{"compound": "Y2IrNi3", "space_group": "R-3m, rhombohedral", "method": "PET-OMat-S (machine-learned potential)", "volume [Å³/atom]": 16}
{"compound": "K2PtC6N6", "space_group": "P-31m, trigonal", "method": "GGA-PBEsol", "elastic Debye temperature [K]": 191.6}
{"compound": "MgSiO3 post-perovskite", "space_group": "Cmcm", "measured": "MgSiO3 (clinoenstatite, P21/c): refractive index 1.654 (at 589 nm)", "method": "r²SCAN", "reflectance at 589 nm [%]": 7.615, "refractive index at 589 nm": 1.762, "extinction coefficient at 589 nm": 0.000, "refractive index at 193 nm": 1.970, "extinction coefficient at 193 nm": 0.053}
{"compound": "bromoform (CHBr3)", "space_group": "P63", "method": "LDA", "electron effective mass [m_e]": 1.32}
{"compound": "Mo2ZrVSe8", "space_group": "Pmm2", "method": "HSE06+D3(BJ)", "volume [Å³/atom]": 20}
{"compound": "Lu2S3", "space_group": "Pnma", "method": "r2SCAN+D3(BJ)", "remark": "doubtful: it includes the strain energy of another functional's geometry", "formation energy [eV/atom]": -2.4}
{"compound": "Pb4HgS3Se2", "space_group": "I4/mmm", "method": "r²SCAN", "onset of strong absorption (10 per μm) [eV]": 1.583, "reflectance at 589 nm [%]": 43.86, "refractive index at 589 nm": 4.581, "extinction coefficient at 589 nm": 1.222, "refractive index at 193 nm": 1.023, "extinction coefficient at 193 nm": 1.627}
{"compound": "Ir3CuN", "space_group": "Pm-3m, cubic", "method": "r²SCAN", "calculated band gap [eV]": 0.0}
{"compound": "NbI5", "space_group": "P-1, triclinic", "system": "at a pressure of 2 GPa", "measured": "NbI5 (P-1) at ambient pressure: volume 37.95 Å³/atom (diffraction)", "method": "r2SCAN+D3(BJ)", "volume [Å³/atom]": 35}
{"compound": "Al7InN8", "space_group": "P-3m1", "method": "r²SCAN", "volume [Å³/atom]": 9}
{"compound": "L21 MnPd2In", "system": "+3% (001) biaxial strain, out-of-plane dimension fixed", "method": "SCAN+rVV10", "magnetic moment [μB/atom]": 1.1}
{"compound": "MnNi5Fe2", "space_group": "I4/mmm, tetragonal", "system": "under biaxial strain of -3% in the (001) plane", "method": "PBEsol+DMFT", "calculated band gap [eV]": 0.0}
{"compound": "Sc2MnC2", "space_group": "C2/m, monoclinic", "method": "r²SCAN", "formation energy [eV/atom]": -0.5}
{"compound": "W3Ru4Ti", "space_group": "I4/mmm", "method": "HSE06", "remark": "without LO-TO splitting", "highest zone-center phonon [cm-1]": 327}
{"compound": "Co3NiIn12", "space_group": "Amm2", "method": "PET-OMAD-S (machine-learned potential)", "volume [Å³/atom]": 20}
{"compound": "BeHg3Te3S", "space_group": "R3m, rhombohedral", "method": "LDA", "remark": "doubtful: the gap is so narrow that the bands may be inverted", "electron effective mass [m_e]": 0.04}
{"compound": "ordered Hf0.2Ti0.8N", "space_group": "Immm, orthorhombic", "method": "r²SCAN", "longest distance from Ti to its first shell of neighbours [Å]": 2.203}
{"compound": "Pb3SnS4", "space_group": "C2/c, monoclinic", "method": "PET-OMat-S (machine-learned potential)", "formation energy [eV/atom]": -0.5}
{"compound": "AgCuBi2O2S2", "space_group": "P-4m2, tetragonal", "method": "MACE-MPA-0+D3(BJ) (machine-learned potential)", "lowest optical phonon at the zone centre (negative if imaginary) [cm⁻¹]": -54.30}
{"compound": "MnFePtCo", "space_group": "Imm2", "method": "optB88-vdW", "density of states within about 0.4 eV of the Fermi level [states/eV per atom]": 1.351, "largest spin moment on one atom [μB]": 2.460}
{"compound": "AgTlSiSe4", "space_group": "I-4, tetragonal", "method": "GGA-PBEsol", "hole mass (harmonic mean over directions) [m_e]": 0.193, "shear modulus (Hill average) [GPa]": 17.46, "Young's modulus (Hill average) [GPa]": 44.59, "elastic constant C11 [GPa]": 50.51, "elastic constant C12 [GPa]": 29.40}
{"compound": "RbCaH3", "space_group": "Pm-3m", "system": "+2.4% biaxial strain in the (001) plane, other dimensions held", "method": "HSE03", "calculated band gap [eV]": 4.2}
{"compound": "CdPb2Br6", "space_group": "R-3m", "method": "HSE06", "calculated smallest direct gap [eV]": 3.327, "hole mass (harmonic mean over directions) [m_e]": 1.232}
{"compound": "Cs2LiSbCl6", "space_group": "Fm-3m, cubic", "method": "r²SCAN", "volume [Å³/atom]": 29}